DFT results

Task: estimate the DFT (r2SCAN) result for GaIn2Te3 in I4/mmm, tetragonal.
Answer: volume 28.8 Å³/atom

Q: What does SevenNet-0 (machine-learned potential) give for Pt3Co7 in C2/m, monoclinic?
A: The volume is 12.5 Å³/atom.

Task: estimate the PBEsol+D3(BJ) result for ordered Ba1.75Sr0.25GeAs2 in P1, triclinic.
Answer: volume 28.7 Å³/atom

Task: estimate the DFT (r2SCAN) result for pyrite-type GeN2 in Pa-3, cubic.
Answer: volume 8.6 Å³/atom

Q: What does PET-MAD-S 1.6 (machine-learned potential) give for Ag8Au2Sn2Bi3Sb in Fmm2?
A: The volume is 21.6 Å³/atom.

Q: What does MS1 give for AgBaSbSe3 in P2_1/m, monoclinic?
A: The volume is 28.6 Å³/atom.

Task: estimate the DFT-LDA result for Zn2Cd2Mg2Se5S in C2, monoclinic.
Answer: volume 24.5 Å³/atom

Task: estimate the PET-MAD-S 1.6+D3(BJ) (machine-learned potential) result for BiSbSe3 in Cm, monoclinic.
Answer: volume 28.4 Å³/atom

Q: What does DFT (r2SCAN) give for Ag2Pd in Pnma, orthorhombic?
A: The volume is 16.6 Å³/atom.

Task: estimate the DFT (r2SCAN) result for InAuSr in Pnma, orthorhombic.
Answer: volume 26.3 Å³/atom

Task: estimate the PET-MAD-S 1.6 (machine-learned potential) result for Ga2AgPt3 in P4/mmm, tetragonal.
Answer: volume 15.2 Å³/atom

Q: What does DFT (r2SCAN) give for Sn6Rh4Ba in I-42m, tetragonal?
A: The volume is 22.1 Å³/atom.

Q: What does hybrid DFT (HSE06) give for BiNa3 in P-3c1, trigonal?
A: The volume is 30.8 Å³/atom.

Task: estimate the DFT (r2SCAN) result for ordered Mg0.25Hg0.25Zn0.5Te in I-4, tetragonal.
Answer: volume 31.4 Å³/atom

Task: estimate the hybrid DFT (HSE06) result for NiY2F8 in C2/m, monoclinic.
Answer: volume 13.1 Å³/atom

Task: estimate the DFT (PBEsol) result for NdAsO4 in I41/a.
Answer: volume 12.4 Å³/atom

Q: What does PET-MAD-S 1.6 (machine-learned potential) give for CaLa4Ag5 in P4/mmm?
A: The volume is 27.0 Å³/atom.

Q: What does DFT (r2SCAN) give for Al2Rh3IrW2 in I4mm, tetragonal?
A: The volume is 14.0 Å³/atom.

Q: What does r2SCAN+rVV10 give for Co3CuNi in Cm?
A: The volume is 10.8 Å³/atom.

Task: estimate the hybrid DFT (HSE06) result for ordered In0.8Ga0.2As in I-4m2, tetragonal.
Answer: volume 27.3 Å³/atom

Task: estimate the DFT (r2SCAN) result for In2Cu2MgS5 in Cm, monoclinic.
Answer: volume 21.5 Å³/atom

Task: estimate the DFT (PBEsol) result for Sr3As2 in Immm, orthorhombic.
Answer: volume 38.9 Å³/atom

Q: What does hybrid DFT (HSE06) give for ordered Mg0.5Cd0.5Te in Cm, monoclinic?
A: The volume is 34.5 Å³/atom.

Q: What does DFT (PBEsol) give for ordered Hg0.5Zn0.5Se in I-42d, tetragonal?
A: The volume is 25.3 Å³/atom.

Task: estimate the r2SCAN+SOC result for HfTe4 in P4/mcc, tetragonal.
Answer: volume 32.4 Å³/atom

Q: What does B3PW91 give for ZnAl2Se4 in Fd-3m?
A: The volume is 21.3 Å³/atom.
As measured, ZnAl2Se4 (I-4) has a volume of 23.58 Å³/atom (diffraction).

Q: What does PET-OMat-S (machine-learned potential) give for Zr2VCoCu2 in C2/m?
A: The volume is 15.1 Å³/atom.

Task: estimate the DFT (r2SCAN) result for K2CsBr3 in I4/mmm, tetragonal.
Answer: volume 41.1 Å³/atom

Task: estimate the PET-OMat-S (machine-learned potential) result for SnGa2Mn2 in P-3m1, trigonal.
Answer: volume 17.0 Å³/atom

Task: estimate the DFT (r2SCAN) result for Ca2LaYIr2Zn2 in C2.
Answer: volume 23.7 Å³/atom

Q: What does GFN1-xTB (tight binding) give for MoZrW2S8 in Pmm2, orthorhombic (remark: doubtful: it relaxed to a cell whose proportions differ from the given one's by over 8%)?
A: The volume is 18.2 Å³/atom.

Task: estimate the PET-MAD-S 1.6 (machine-learned potential) result for In4GaAs2N3 in C2/m.
Answer: volume 16.6 Å³/atom